[mBEEF] LaYAgZn [F-43m]: volume per atom = 25.4 Å³ per atom
[N12] RbCN [Pmmn]: volume per atom = 26.6 Å³ per atom
[DFT-HSE06] CuIn2PSe2 [I-4m2], at 8 GPa: volume per atom = 22.7 Å³ per atom
[DFT-PBEsol] rock-salt baria, +1.6% axial strain in the [001] direction: volume per atom = 20.8 Å³ per atom
[SCAN+rVV10] NbReS3Se [P3m1] (remark: doubtful: the cell isn't fully relaxed): volume per atom = 19.0 Å³ per atom
[mBEEF] Ca4SbTe2Cl [I4/mmm]: volume per atom = 32.2 Å³ per atom
[AM05] SrYSi [P4/nmm]: volume per atom = 29.6 Å³ per atom
[DFT-r2SCAN] Cs2MgH4 [I4/mmm]: volume per atom = 19.5 Å³ per atom; vs experiment: Cs2MgH4 (Pnma): volume = 23.59 Å³/atom (diffraction)